Calculated properties

rev-vdW-DF2 run on CsCuO in Cmcm, (100) surface, 11.8 Å film finished: IP = 2.5 eV
LDA run on BiSbSeTe2, 2D sheet finished: IP = 5.3 eV
LDA run on GaS in No. 186, 2D sheet, 3-layer stack finished: IP = 5.9 eV; vs experimental value: GaS (P63/mmc): ionisation energy = 6.5 eV (ultraviolet photoemission in ultrahigh vacuum)
HSE06@PBE run on PbBr2 in No. 64, 2D sheet, 2-layer stack finished: IP = 7.5 eV